Computed values

According to r2SCAN, cubic HfMnFe4 in F-43m has a G of 78.2 GPa, an elastic modulus of 197 GPa, a Poisson ratio of 0.26, a volumetric mass density of 9.45 g/cc, a bulk modulus of 136 GPa and a universal anisotropy factor AU of 0.07. At the r2SCAN+rVV10 level, monoclinic ordered Cs1.5Na0.5Sb in C2/c shows a zz component of the Na electric-field-gradient tensor in its principal axis system of 1.28 ×10²¹ V/m², a ηQ(Na) of 0.21, an abs(CQ) for Na of 3.21 MHz, a highest-frequency Na NQR line of 1.62 MHz, a zz component of the Sb electric-field-gradient tensor in its principal axis system of 43.8 ×10²¹ V/m² and a ηQ(Sb) of 0.18. According to r2SCAN, ZnGa3Al12 in P4/mmm has an electronic DOS at the Fermi energy of 0.35 per eV per atom. At the r2SCAN level, hexagonal LaCrSi3 in P6_3/mmc shows a shortest Si–Si bond length of 2.45 Å, a dNN(Cr–Si) of 2.50 Å and a dNN(La–Si) of 3.02 Å. At the r2SCAN shifted to the HSE06 gap with spin–orbit coupling level, trigonal CaMg2Bi2 in P-3m1 shows a calculated onset–gap separation (E_onset − E_gap) of 0.28 eV, a direct optical absorption onset E_onset at 10 μm⁻¹ of 1.89 eV, a direct absorption coefficient at 589 nm of 18 per μm and an ideal solar cell efficiency η (thickness L = 0.5 μm, direct absorption) of 13.5 %. As measured, Tb2O3 (Ia-3) has a density of 7.87 g/cm³ and a bulk modulus of 148 GPa (C-type cubic bixbyite, powder, 300 K, high-pressure XRD). At the r2SCAN level, cubic Tb2O3 shows a G of 65.0 GPa, an elastic modulus of 171 GPa, a Poisson ratio of 0.31, a volumetric mass density of 7.99 g/cc, a bulk modulus of 153 GPa and a universal anisotropy factor AU of 0.12. According to r2SCAN+rVV10, Nb(O2)F5 in Imm2 has an electron effective mass of 4.70 m0. According to r2SCAN, monoclinic AuSb2O6 in P2_1/c has a ratio of bulk modulus to shear modulus of 2.30, a longitudinal sound velocity vL of 5.59 km s⁻¹, a transverse sound velocity of 2.93 km s⁻¹, a Debye velocity of 3.28 km s⁻¹, a θD of 423 K and a κph,min of 1.2 W m⁻¹ K⁻¹. At the r2SCAN level, Ba2BiOsO6 in R-3 shows a volumetric mass density of 8.31 g/cc. According to HSE06, rhombohedral Ba2NiTcO6 in R-3m has a largest unsigned sphere-projected magnetic moment among nickel sites of 1.70 Bohr magnetons and a largest unsigned sphere-projected magnetic moment among technetium sites of 0.58 Bohr magnetons. At the r2SCAN level, Pd12ZnBi3 in P4/mmm shows a reflectance at 450 nm of 65 %, a reflectance at 550 nm of 67 %, a reflectance at 633 nm of 65 % and a reflectance at 650 nm of 64 %. At the r2SCAN level, orthorhombic Zr3MnIr2 in Cmmm shows an avg. Bader charge (Zr) of 1.50 e, an avg. Bader charge (Mn) of -0.60 e and an avg. Bader charge (Ir) of -1.96 e. At the r2SCAN+U level, monoclinic Sr2PuCl8 in C2/m shows a magnetization M of 0.36 Bohr magnetons per atom. According to r2SCAN, tetragonal RhPt2Zn in P4/mmm has a ħω_p of 5.66 eV, a r.m.s. Fermi speed of 5.61 ×10⁵ m/s, a bulk resistivity × electron mean free path of 9.56 ×10⁻¹⁶ Ω m², a lowest plasma frequency ωp of 3.60 eV, a ħω_p (max) of 6.45 eV and a resistivity–mean free path product along the best axis of 7.29 ×10⁻¹⁶ Ω m². At the r2SCAN shifted to the HSE06 gap with spin–orbit coupling level, Bi2O2BrCl in P4mm shows a n(0) of 2.47, an ε∞ of 6.08, a 589 nm refractive index of 2.61, a Δn (long-wavelength limit) of 0.215, a double refraction for 589 nm light of 0.252 and an Abbe number of 14. According to r2SCAN+rVV10, rhombohedral NbHTeS in R3m has a formation energy per atom of -0.77 eV/atom. According to HSE06, BiSbO3 in R-3 has a calculated direct gap Eg^dir of 3.55 eV, a calculated energy gap including spin-orbit interaction of 2.82 eV and a calculated lowest direct bandgap including spin-orbit interaction of 3.31 eV. At the r2SCAN+rVV10 level, orthorhombic Mg3MnTe4 in Pmn2_1 shows an n-type DOS effective mass of 5.3 m0, a conduction-band effective DOS at room temperature of 3.1e+20 cm⁻³, an energy offset of the next same-spin conduction band of 0.00 eV, a mh* of 1.8 m0, an effective hole mass for density of states calculations of 3.1 m0 and an effective density of states in the valence band at room temperature of 1.4e+20 cm⁻³. At the r2SCAN+rVV10 level, Sn-119 Moessbauer spectrometry of monoclinic La3SnTe2 in C2/c shows a Sn isomer shift relative to CaSnO3 or SnO2 of 1.97 mm/s, a Mössbauer quadrupole splitting of tin of 0.17 mm/s, a zz component of the Sn electric-field-gradient tensor in its principal axis system of -2.06 ×10²¹ V/m² and a ηQ(Sn) of 0.06. At the r2SCAN+rVV10 shifted to the HSE06 gap level, orthorhombic C8H8O4W in Aea2 shows a direct optical absorption onset E_onset at 1 μm⁻¹ of 4.18 eV, a calculated onset–gap separation (E_onset − E_gap) of 0.05 eV, a direct optical absorption onset E_onset at 10 μm⁻¹ of 4.27 eV, a direct absorption coefficient at 589 nm of 0.00 per μm and an ideal solar cell efficiency η (thickness L = 0.5 μm, direct absorption) of 0.0 %. According to r2SCAN, BaSrAu3 in Cmcm has an occupation n_5p per Ba atom of 6.0, an occupied Ba 5p band center relative to the Fermi level of -14.07 eV, an occupation n_5d per Au atom of 9.8 and an occupied Au 5d band center relative to the Fermi level of -4.48 eV. According to r2SCAN+U, monoclinic Ba(VO)2(HSeO3)2(SeO3)2 in P2_1/c has a zz component of the Ba electric-field-gradient tensor in its principal axis system of -8.82 ×10²¹ V/m², a ηQ(Ba) of 0.74, an abs(CQ) for Ba of 50.3 MHz, a highest-frequency Ba NQR line of 27.4 MHz, a zz component of the V electric-field-gradient tensor in its principal axis system of 4.60 ×10²¹ V/m² and a ηQ(V) of 0.10. According to r2SCAN, NiRu2Ir2 in C2/c has a ħω_p of 3.59 eV, a r.m.s. Fermi speed of 2.50 ×10⁵ m/s, a bulk resistivity × electron mean free path of 10.8 ×10⁻¹⁶ Ω m², a lowest plasma frequency ωp of 3.26 eV, a ħω_p (max) of 4.00 eV and a resistivity–mean free path product along the best axis of 9.09 ×10⁻¹⁶ Ω m². Experimentally, LiTl3Mo2O8 (P63mc) has a volume of 17.64 Å³/atom (298 K, diffraction). At the r2SCAN level, hexagonal LiTl3Mo2O8 in P6_3mc shows a mean atomic volume of 17.6 Å^3/atom. At the r2SCAN+rVV10 level, monoclinic Cs2Bi2US6 in C2/m shows an energy separation to the next valence band of the same spin of 0.00 eV. At the r2SCAN level, tetragonal V5Rh4Ir in P4/mmm shows a free-carrier plasma energy without interband screening of 6.12 eV, a minimum unscreened plasma energy over polarizations of 5.34 eV, a first (lowest) plasmon energy of 11.67 eV, a solar-weighted absorptance of an optically thick sample of 35 %, a T_vis of a 10 nm film of 9 % and a spectral width of the hyperbolic regime of 0.00 eV. At the r2SCAN level, trigonal RbCr(SeO4)2 in P-3 shows a formation energy relative to the convex hull of 0.0 meV/atom, a cohesive energy (E_coh) of 3.98 eV/atom and a volumetric mass density of 3.84 g/cc. According to r2SCAN with spin–orbit coupling, orthorhombic Ca4PdN2 in Cmcm has a valence-band spin splitting of 0.00 meV, a coefficient α of the SOC-induced valence-band spin splitting of 0.00 eV Å, a SOC-induced conduction-band spin splitting of 0.00 meV and a linear spin-splitting coefficient of the conduction band of 0.00 eV Å. At the r2SCAN level, tetragonal Zr8Cu in I4/mmm shows a ħω_p of 2.90 eV, a r.m.s. Fermi speed of 2.36 ×10⁵ m/s, a bulk resistivity × electron mean free path of 15.3 ×10⁻¹⁶ Ω m², a lowest plasma frequency ωp of 2.81 eV, a ħω_p (max) of 3.06 eV and a resistivity–mean free path product along the best axis of 13.3 ×10⁻¹⁶ Ω m². At the r2SCAN+rVV10 level, AgCSO3F3 in R-3 shows an abs(CQ) for S of 0.975 MHz, a highest-frequency S NQR line of 0.487 MHz, a zz component of the O electric-field-gradient tensor in its principal axis system of 12.6 ×10²¹ V/m², a ηQ(O) of 0.23, an abs(CQ) for O of 7.77 MHz and a highest-frequency O NQR line of 2.31 MHz. At the r2SCAN level, monoclinic La3Ni2Si4 in C2/m shows an average interband contribution to Im(ε) in the 800–2500 nm range of 28. At the r2SCAN+rVV10 level, rhombohedral BaHf4S8 in R-3m shows an occupation n_5p per Ba atom of 6.0, an occupied Ba 5p band center relative to the Fermi level of -14.21 eV, an occupation n_5d per Hf atom of 2.8, an occupation n_3p per S atom of 4.7 and an occupied S 3p band center relative to the Fermi level of -4.33 eV.